Simulation summary

rutile (titania), +0.75% isotropic strain within the (001) plane by Buckingham (force field) => strain energy 1.585 meV per atom, half-trace of the in-plane stress tensor (compression negative) 3.310 GPa
HfGeZrTiO8 [I-4], +1.6% biaxial strain in the (001) plane by r2SCAN => hole effective mass (harmonic mean over directions) 2.319 m_e, strain energy 7.395 meV per atom, half-trace of the in-plane stress tensor (compression negative) 7.422 GPa
WMo3Te8 [Pmm2], +2% strain applied along the [001] axis by optB88-vdW => computed minimum vertical band gap 0.857 eV
InBPAs [Pm] by PBEsol (remark: doubtful) => D(E) averaged from about 0.2 eV below to about 0.2 eV above E_F 0.054 states/eV per atom
LuV [R-3m] by PBEsol (remark: not the ground state) => density of states at the Fermi energy 1.488 states/eV per atom, average v_F 2.792 10⁵ m/s, spin polarization around the Fermi energy 26.93 %, max. atomic spin moment m_s 1.530 Bohr magnetons
Co2PtPd2Ni3 [Pmm2], applied [001]–[100] shear of +3% by PET-OMat-S (machine-learned potential) => strain energy 3.849 meV per atom, tangential stress 3.239 GPa
Ti3VO8 [P-4m2], under 2.5 GPa by LAK => net spin moment 0.08 μB/atom
Pb2NbSnS6 [P4/mmm] by MACE-MPA-0 (machine-learned potential) => lowest optical phonon frequency at Γ (imaginary shown as negative) -159.9 1/cm
Bi2RuFeO6 [R3], applied [1-100]–[0001] shear of +6.75% by PET-OMat-S (machine-learned potential) => strain energy 6.857 meV per atom, tangential stress 2.498 GPa
CsTi3VO9 [Pmn21] by r2SCAN => net spin moment 0.00 μB/atom
Mg2ZnO3 [Immm] by PW91 => computed energy gap 2.73 eV
calcite calcium carbonate [R-3c] by r2SCAN => CBM effective mass 1.81 m_e
B33 CuZr, +1.5% isotropic strain within the (100) plane by r2SCAN => cell parameter a 3.182 Å, lattice constant b 10.62 Å, c-axis lattice parameter 4.175 Å, density 7.287 g/cc, average nearest-neighbor distance 2.661 Å, minimum first-shell coordination distance d_min of Cu 2.559 Å; vs experimental value: unstrained CuZr (amorphous): density 7.404 g/cm³
Cd2HgF6 [P-3m1], +1.5% isotropic strain within the (0001) plane by r2SCAN => (0001) out-of-plane strain -1.976 %
niobium(V) oxide [Pmmn] by PBE (remark: doubtful: it includes the strain energy of another functional's geometry) => formation energy per atom -2.68 eV/atom; vs experimental value: Nb2O5 (phase not stated): formation enthalpy -1905 kJ/mol (298 K)
Cu3HgC [Pm-3m] by MACE-MPA-0 (machine-learned potential) => formation energy per atom 0.44 eV/atom
niobium mononitride [Fm-3m] by WC => mean atomic volume 10.5 Å³ per atom; vs experimental value: volume 10.47 Å³/atom (diffraction)
marcasite iron(II) disulfide by HSE03 => computed energy gap 2.04 eV
Cs2AgSbI6 [P4/mmm] by PBEsol => cell parameter a 5.900 Å, c-axis lattice parameter 12.07 Å, density 4.966 g/cc, average nearest-neighbor distance 3.151 Å, minimum first-shell coordination distance d_min of I 2.950 Å, distance from iodine to the furthest atom in its first coordination sphere 3.057 Å
molybdenum phosphide [P63/mmc], +3% isotropic strain within the (10-10) plane by PET-MAD-S 1.6 (machine-learned potential) => strain energy 36.28 meV per atom, half-trace of the in-plane stress tensor (compression negative) 13.15 GPa
HfTiCoSi2 [I-4m2] by PW91 => computed energy gap 0.00 eV
Hf5CrN6 [P4/mmm] by PBEsol => mean atomic volume 11.0 Å³ per atom
ZnCdSSe [Pm], +1% uniaxial strain along [010] by revPBE+D3(BJ) => computed energy gap 1.05 eV; vs experimental value: Cd0.5Zn0.5S0.5Se0.5 (wurtzite, P63mc): band gap 2.43 eV (film, 300 K, optical transmission)
TaWN2 [Cm] by PBEsol => D(E) averaged from about 0.2 eV below to about 0.2 eV above E_F 0.536 states/eV per atom